Formula  Symmetry  Case  experiment  Theory  Remark  Result
Y3TiO6  P-62m  +2% biaxial strain in the (0001) plane  -  r²SCAN+rVV10  -  net magnetic moment 0.08 μB/atom
Nb2O5  C2/m  -  Nb2O5 (phase not stated): density 4.47 g/cm³ (theoretical (fully dense))  DFT-PBE  -  lattice constant a 8.541 Å; lattice constant b 6.729 Å; density 3.448 g/cm³; mean distance to the nearest neighbour 1.864 Å; β of the conventional cell 130.0 °
orthorhombic ordered Si₀.₅Ge₀.₅  Ama2, no. 40  -2% uniaxial deformation along [010]  Si0.5Ge0.5 (diamond-type random alloy, Fd-3m): highest zone-centre phonon 490 cm⁻¹ (film, 300 K, Raman scattering)  MACE-MPA-0 (machine-learned potential)  without LO-TO splitting  highest zone-center phonon frequency 404 cm-1
tetragonal TiPbLi₂O₄  I4̄m2, no. 119  at a pressure of 6 GPa  -  LDA+U  -  hole mass (harmonic mean over directions) 0.604 m_e
monoclinic ScTi₂LaO₆  Cm, no. 8  -  -  DFT-PBE  -  calculated band gap 0.00 eV
fcc Y  Fm3̄m, no. 225  -  Y (hcp, P63/mmc): Young's modulus 63.6 GPa; Y (α, P63/mmc): shear modulus 25.5 GPa  PET-MAD-S 1.6 (machine-learned potential)  -  shear modulus (Hill average) 17.37 GPa; Young's modulus (Hill average) 44.73 GPa; elastic constant C11 49.88 GPa; elastic constant C12 27.75 GPa; elastic constant C44 23.50 GPa
wurtzite GaN  P63mc  +2% uniaxial strain along [1-100]  unstrained GaN (P63mc): electronic permittivity 5.5; unstrained GaN (wurtzite, P63mc): refractive index 2.3 (infrared)  DFT-PBE  -  lowest optical phonon at the zone centre (negative if imaginary) 137.0 cm⁻¹; mean electronic relative permittivity 6.085; long-wavelength refractive index (mean over directions) 2.467
ordered W₀.₂₅Mo₀.₇₅O₃  -  2D sheet, ΔL/L0 = +2% along the in-plane direction orthogonal to a shortest lattice vector, other dimensions clamped  -  DFT-PBEsol  doubtful: the gap is so narrow that the bands may be crossed or inverted  calculated band gap 0.06 eV